First-principles data

DFT (r2SCAN) gives CsCl-type RuAl a C44 of 137.2 GPa, an isotropic Poisson ratio (VRH) of 0.275, a polycrystalline longitudinal sound velocity of 6.914 km s⁻¹, an aggregate shear-wave velocity VS of 3.853 km s⁻¹ and a θD from elastic constants of 539.1 K. When it is measured, the Poisson's ratio is 0.28 (polycrystal, experimental column of Table 8). DFT (PBE) gives triclinic CsSrCl3 in No. 1 (remark: doubtful) a directionally averaged hole effective mass (harmonic mean) of 2.240 mₑ. DFT (PBEsol) predicts that WC-type MoN (uniaxial [1-100] strain of -2%) has a lowest zone-center optical phonon frequency (negative if imaginary) of 502.4 cm-1. DFT (PBEsol) predicts that NiPd3Ge4 in Pm has a formation energy from the elements of -0.46 eV atom⁻¹.